## Ga4AlP4As in I-4m2
DD-r2SCANH results
calculated energy band gap: 2.3 eV

## BaCu2SnS3Se in P1
r2SCAN results
E_form: -0.9 eV/atom

## intermetallic V₆Mo₃MnCr₂ in Cmmm, No. 65
AM05 results
remark: doubtful: it includes the strain energy of another functional's geometry
E_form: -0.1 eV/atom

## intermetallic In₄Sn₃Pb in C222, No. 21
MACE-MPA-0 (machine-learned potential) results
polycrystalline shear modulus in the Voigt-Reuss-Hill approximation: 5.42 GPa
modulus of elasticity (Hill average): 15.50 GPa
highest zone-center phonon frequency of the computed cell: 96.43 1/cm
ΔH_mix relative to InSn (I41/amd) and InPb (I41/amd): 2.052 meV/atom
Poisson's ratio (Hill): 0.430
longitudinal wave velocity of the polycrystalline aggregate: 2.421 km/s

## cobalt zinc tin oxide CoZnSn₂O₆ in R3, No. 146
r2SCAN+rVV10 results
largest on-site spin moment: 2.629 μB

## Mg₃BeS₂Se₂ in R3m, No. 160
PBEsol results
ΘD (elastic): 279.1 K

## YScIn2N4 in Cmmm
r2SCAN results
remark: without LO-TO splitting
highest-frequency Γ mode without LO–TO splitting: 602 1/cm

## intermetallic ZrMn₂ in I4/mmm, No. 139
r2SCAN results
remark: without LO-TO splitting
highest-frequency Γ mode without LO–TO splitting: 321 1/cm

## strontium tin oxide SrSn₃O₄ in P-62c, No. 190
HSE06 results
D_calc: 5.779 g/cc
mean distance to the closest neighbouring atom: 2.156 angstrom
cell parameter a: 7.508 angstrom
cell parameter along the c axis: 5.978 angstrom
average nearest-neighbor distance at the 8-coordinate Sr site: 2.818 angstrom

## ordered In₀.₇₅Al₀.₂₅P₀.₂₅As₀.₇₅ in Pmm2, No. 25, under 2 GPa pressure
HSE06 results
cell parameter a: 4.156 angstrom
cell length b: 4.170 angstrom
cell parameter along the c axis: 11.77 angstrom
D_calc: 5.106 g/cc
mean distance to the closest neighbouring atom: 2.527 angstrom
smallest first-neighbour distance of phosphorus: 2.409 angstrom

## barium calcium telluride Ba₂CaTe₃ in P-3m1, No. 164
GLLB-SC results
mh* (harmonic average over directions): 0.473 m₀

## magnesium metasilicate ilmenite, [0001] axis strained uniaxially by +3%
rigid-ion Morse (force field) results
mean atomic volume: 9 Å³ per atom
expt.: unstrained MgSiO3 (R-3): volume 8.75 Å³/atom (diffraction)

## ordered Cd₀.₅Zn₀.₅S in R3m, No. 160, [0001] axis strained uniaxially by -2.4%
HSE06 results
calculated lowest direct bandgap: 2.531 eV

## potassium gold chloride KAuCl₂ in P6₃/mmc, No. 194
PBEsol results
remark: without LO-TO splitting
highest-frequency Γ mode without LO–TO splitting: 361 1/cm

## intermetallic NbIrPb in F-43m, No. 216
PBEsol results
min. optical phonon freq. at Γ (imag. as negative): 158.7 1/cm
Δn (ne − no): 0.000

## ordered GaAs₀.₇₅Sb₀.₂₅ in P-4m2, No. 115, lattice fixed to that of In₄As₃Sb
r2SCAN0 results
remark: doubtful: the run may have ended in a false, metastable or unconverged electronic or spin state
calculated energy band gap: 0.6 eV
expt.: GaAs0.75Sb0.25 (alloy, F-43m): band gap 1.08 eV (film, 300 K, photoemission)

## 2H-silver aluminium oxide
r2SCAN+D4 results
mean atomic volume: 11 Å³ per atom
expt.: volume 11.09 Å³/atom (diffraction)

## Bi₄Te₃O₄ in Amm2, No. 38
PBEsol results
min. optical phonon freq. at Γ (imag. as negative): 15.48 1/cm

## CdCu2Zn4 in I4/mmm
HSE06 results
calculated energy band gap: 0.0 eV

## Sr2GeO4 in Ama2
r2SCAN results
static dielectric constant: 13

## SrCaS2O8 in P-3m1
MACE-MPA-0 (machine-learned potential) results
min. optical phonon freq. at Γ (imag. as negative): -77.53 1/cm

## intermetallic WPt₂Cu in Pmmm, No. 47
HSE06 results
bulk modulus: 267 GPa

## molybdenum nitride Mo₃N₂ in R-3c, No. 167
HSE12 results
mean atomic volume: 11 Å³ per atom

## ordered Mg₀.₅Zn₀.₅Ag in Fm-3m, No. 225
N12-SX results
calculated energy band gap: 0.0 eV

## Al3PSb2 in I-4m2, +1% biaxial strain in the (110) plane
LMBJ results
calculated energy band gap: 1.4 eV

## Ba2AlNbO6 in Fm-3m, -1.2% uniaxial strain along [111]
DSH results
calculated lowest direct bandgap: 5.540 eV

## Sn₂PtS₃Se₃ in P3m1, No. 156
r2SCAN+rVV10 results
E_form: -0.5 eV/atom

## intermetallic Zr₂TaRu₆Al₃ in Cmmm, No. 65
r2SCAN results
min. optical phonon freq. at Γ (imag. as negative): 110.4 1/cm

## SnC (tin monocarbide) in P4₂/mnm, No. 136, [001] axis strained uniaxially by -0.5%
r2SCAN+D3(BJ)-ATM results
E_strain: 0.337 meV/atom
axial stress under uniaxial loading (tensile positive): -1.294 GPa

## intermetallic Nb₅Mo₃ in P4/mmm, No. 123, under 1.5 GPa pressure
mBEEF results
density of states N(E) averaged over approximately EF ± 0.2 eV: 0.701 states/eV per atom

## CuInAl₃GaSe₈ in R3m, No. 160
HSE06 results
E_form: -0.8 eV/atom

## ScGe₂ (scandium digermanide) in Cmcm, No. 63
r2SCAN results
E_form: -0.6 eV/atom